First-principles data

HSE06 gives monoclinic F$_{7}$IrLa (space group P2$_{1}$/c) a computed least direct gap of 2.24 eV.

HSE06 gives Ba2GaGeN (space group P21/m) a computed least direct gap of 0.80 eV and a computed band gap with spin-orbit coupling of 0.38 eV.

HSE06 predicts that CeYO2I2 (space group P4mm) has a computed least direct gap of 3.53 eV.

HSE06 gives monoclinic C$_{7}$H$_{8}$ClN$_{3}$O$_{4}$S$_{2}$ (space group P2$_{1}$) a computed least direct gap of 4.29 eV and a computed band gap with spin-orbit coupling of 4.27 eV.

r2SCAN+rVV10 predicts that Rb2Sm2PaTe6 (space group C2/m) (remark: 4f levels left out) has a computed least direct gap of 0.76 eV and a computed band gap with spin-orbit coupling of 0.61 eV.

GW (G0W0 from r2SCAN) gives AsO2 (space group Pnma) a computed least direct gap of 6.93 eV, a quasiparticle weight at valence top of 0.79, a quasiparticle weight at conduction bottom of 0.82, a computed band gap with spin-orbit coupling of 6.72 eV and a computed least direct gap with spin-orbit coupling of 6.92 eV.

HSE06 gives orthorhombic zinc uranate (space group Cmmm) a computed least direct gap of 3.77 eV, a computed band gap with spin-orbit coupling of 3.35 eV and a computed least direct gap with spin-orbit coupling of 3.45 eV.

HSE06 gives cubic AgCl$_{6}$Fr$_{2}$Mo (space group Fm$\bar{3}$m) a computed least direct gap of 2.81 eV.

HSE06 predicts that monoclinic Cl$_{3}$F$_{6}$Na$_{2}$ (space group C2/c) has a computed least direct gap of 0.36 eV.

HSE06 gives rhombohedral Br$_{6}$LaLiNa$_{2}$ (space group R3) a computed least direct gap of 5.69 eV, a computed band gap with spin-orbit coupling of 5.41 eV and a computed least direct gap with spin-orbit coupling of 5.60 eV.

HSE06 predicts that rhombohedral C$_{34}$CoO$_{4}$ (space group R$\bar{3}$m) has a computed least direct gap of 1.77 eV and a computed band gap with spin-orbit coupling of 1.74 eV.

HSE06 gives tetragonal CeN$_{2}$PaTe (space group I4mm) a computed least direct gap of 1.75 eV.

HSE06 gives monoclinic AgCl$_{3}$Fe (space group C2/m) a computed least direct gap of 3.48 eV.

r2SCAN+rVV10 predicts that orthorhombic In$_{4}$SSe$_{3}$ (space group Pmn2$_{1}$) has a computed least direct gap of 1.07 eV.

r2SCAN gives orthorhombic AlF$_{5}$Mg (space group Immm) a computed least direct gap of 7.92 eV.

HSE06 predicts that CsZnAuS2 (space group Cmme) has a computed least direct gap of 2.75 eV, a computed band gap with spin-orbit coupling of 2.51 eV and a computed least direct gap with spin-orbit coupling of 2.52 eV.

HSE06 gives hexagonal H$_{3}$Nb$_{4}$S$_{8}$ (space group P$\bar{6}$m2) a computed least direct gap of 0.74 eV.

HSE06 predicts that rhombohedral CSeY$_{2}$ (space group R3m) has a computed least direct gap of 1.09 eV and a computed band gap with spin-orbit coupling of 0.89 eV.

r2SCAN+rVV10 gives triclinic Ga$_{2}$MnSTe$_{3}$ (space group P1) a computed least direct gap of 1.72 eV and a computed band gap with spin-orbit coupling of 1.35 eV.

r2SCAN gives hexagonal Cs$_{2}$Mo$_{3}$O$_{12}$Te (space group P6$_{3}$) a computed least direct gap of 3.03 eV and a computed band gap with spin-orbit coupling of 2.94 eV.

HSE06 gives cubic GdNpO$_{6}$Ra$_{2}$ (space group Fm$\bar{3}$m) a computed least direct gap of 3.07 eV.

r2SCAN+rVV10 predicts that tetragonal CmPoBr (space group P4/nmm) has a computed least direct gap of 0.49 eV.

r2SCAN+rVV10 predicts that PuSe2IBr (space group P-1) has a computed least direct gap of 0.51 eV and a computed band gap with spin-orbit coupling of 0.47 eV.

HSE06 gives tetragonal H$_{10}$K$_{4}$Mg$_{3}$ (space group I4/mmm) a computed least direct gap of 4.80 eV and a computed band gap with spin-orbit coupling of 4.12 eV.

r2SCAN gives monoclinic Ba$_{2}$CaN$_{6}$Tc$_{2}$ (space group C2/m) a computed least direct gap of 1.97 eV.

HSE06 gives SrCeI4 (space group C2/c) a computed least direct gap of 0.92 eV.

HSE06 gives triclinic BCoLiO$_{3}$ (space group P$\bar{1}$) a computed least direct gap of 4.96 eV.

r2SCAN+U predicts that Li6NiBr8 (space group Fm-3m) has a computed least direct gap of 2.87 eV.

HSE06 gives Tl₃CeU₂Se₆ (space group C2/m, no. 12) a computed least direct gap of 1.43 eV.

Measurements on HfNCl (R-3m) find a smallest direct gap of 4.0 eV (powder, optical spectroscopy) and a band gap of 3.5 eV (β, indirect, approximate). HSE06 gives SmSI-type hafnium nitride chloride a computed least direct gap of 3.64 eV, a computed band gap with spin-orbit coupling of 3.19 eV and a computed least direct gap with spin-orbit coupling of 3.62 eV.

HSE06 gives monoclinic Fe$_{3}$O$_{8}$Te (space group P2) a computed least direct gap of 1.24 eV and a computed band gap with spin-orbit coupling of 1.17 eV.

HSE06 gives tetragonal Cl$_{3}$MnO (space group P4$_{2}$/mnm) a computed least direct gap of 0.64 eV.